- orthorhombic RuB<sub>2</sub>, (100) surface, 5.7 Å thick film: DFT (r2SCAN) calculated band gap 0.00 eV; vs experimental value: bulk RuB2 (Pmmn): band gap 0 eV (a metal, no gap)
- NaMnH<sub>4</sub> in Cmmm: DFT (PBEsol) lattice constant a 6.451 Å, lattice constant b 6.718 Å, lattice constant c 2.713 Å, density 2.315 g/cm³, mean distance to the nearest neighbour 1.735 Å, shortest distance between two atoms 1.618 Å
- FeVO<sub>3</sub> in R3c: DFT (r2SCAN) formation energy -2.12 eV per atom
- VNbSe<sub>4</sub> in P2/m: PBE+D3(BJ) mean spacing of the layers 6.014 Å
- ordered CdS<sub>0.5</sub>Te<sub>0.5</sub> in P-4m2: PET-OMat-S+D3(BJ) (machine-learned potential) volume 29.7 Å³ per atom
- TiIrSi<sub>2</sub>, (010)-oriented film, thickness: approx. 9 Å, indexing: ordered cell: DFT (r2SCAN) work function 4.79 eV
- ordered HfSe<sub>1.5</sub>Te<sub>0.5</sub> in P3m1, iodine substituting for selenium (site 2 of 3), substitution level 1/12: TPSS (remark: doubtful: it includes the strain energy of another functional's geometry) substitution energy 0.74 eV
- PbSi<sub>2</sub>Ge<sub>3</sub> in Imm2: AM05 calculated band gap 0.00 eV